Ca5Ge3H [No. 140] by r2SCAN meta-GGA -> highest mode slope 21.8 cm-1/GPa, highest mode Gruneisen parameter 1.11, least Gruneisen parameter of modes from 50 cm-1 0.7, bulk modulus 45 GPa
CsK2Yb(PO4)2 [No. 164] by r2SCAN meta-GGA -> highest mode slope 10.2 cm-1/GPa, highest mode Gruneisen parameter 0.51, least Gruneisen parameter of modes from 50 cm-1 0.16, bulk modulus 57 GPa
TbScGe [No. 139] by r2SCAN meta-GGA -> highest mode slope 3.0 cm-1/GPa, highest mode Gruneisen parameter 0.89, least Gruneisen parameter of modes from 50 cm-1 0.89, bulk modulus 76 GPa
LaMnSbO6 [No. 149] by r2SCAN+U -> highest mode slope 4.8 cm-1/GPa, highest mode Gruneisen parameter 1.01, least Gruneisen parameter of modes from 50 cm-1 -1.0, bulk modulus 147 GPa
Pt5AgP [No. 123] by r2SCAN meta-GGA -> highest mode slope 3.6 cm-1/GPa, highest mode Gruneisen parameter 2.48, least Gruneisen parameter of modes from 50 cm-1 2.2, bulk modulus 221 GPa
antifluorite K2Se [Fm-3m] by r2SCAN+rVV10 -> highest mode slope 13.2 cm-1/GPa, highest mode Gruneisen parameter 1.90, least Gruneisen parameter of modes from 50 cm-1 1.3, bulk modulus 19 GPa
Ti3TaC4 [No. 65] by r2SCAN meta-GGA -> highest mode slope 3.2 cm-1/GPa, highest mode Gruneisen parameter 1.16, least Gruneisen parameter of modes from 50 cm-1 1.09, bulk modulus 281 GPa
Mg3Mo2Al18 [No. 227] by r2SCAN meta-GGA -> highest mode slope 6.3 cm-1/GPa, highest mode Gruneisen parameter 1.45, least Gruneisen parameter of modes from 50 cm-1 0.2, bulk modulus 98 GPa
AgAlGeSe4 [I-4] by r2SCAN+rVV10 -> highest mode slope 5.1 cm-1/GPa, highest mode Gruneisen parameter 0.55, least Gruneisen parameter of modes from 50 cm-1 0.1, bulk modulus 39 GPa
VO2 [P4/ncc] by r2SCAN+U -> highest mode slope -0.8 cm-1/GPa, highest mode Gruneisen parameter -0.14, least Gruneisen parameter of modes from 50 cm-1 -2.3, bulk modulus 157 GPa [experimental value: VO2 (monoclinic M1, P21/c): bulk modulus 194 GPa (single crystal, 300 K, single-crystal XRD equation of state)]
L10 FePd [P4/mmm] by r2SCAN meta-GGA -> highest mode slope 3.2 cm-1/GPa, highest mode Gruneisen parameter 2.32, least Gruneisen parameter of modes from 50 cm-1 2.2, bulk modulus 179 GPa
SrRhGe3 [No. 107] by r2SCAN meta-GGA -> highest mode slope 5.1 cm-1/GPa, highest mode Gruneisen parameter 1.94, least Gruneisen parameter of modes from 50 cm-1 1.3, bulk modulus 89 GPa
ZnGa2GeN4 [No. 121] by r2SCAN meta-GGA -> highest mode slope 4.8 cm-1/GPa, highest mode Gruneisen parameter 1.27, least Gruneisen parameter of modes from 50 cm-1 0.37, bulk modulus 193 GPa
YAgSnS4 [No. 74] by r2SCAN meta-GGA -> highest mode slope 6.7 cm-1/GPa, highest mode Gruneisen parameter 1.28, least Gruneisen parameter of modes from 50 cm-1 -2.3, bulk modulus 63 GPa
BaCu2O3 [Cmmm] by r2SCAN meta-GGA -> highest mode slope 4.3 cm-1/GPa, highest mode Gruneisen parameter 0.61, least Gruneisen parameter of modes from 50 cm-1 -0.4, bulk modulus 85 GPa
ZnSO4·H2O [No. 15] by r2SCAN meta-GGA -> highest mode slope -9.2 cm-1/GPa, highest mode Gruneisen parameter -0.16, least Gruneisen parameter of modes from 50 cm-1 -3.3, bulk modulus 57 GPa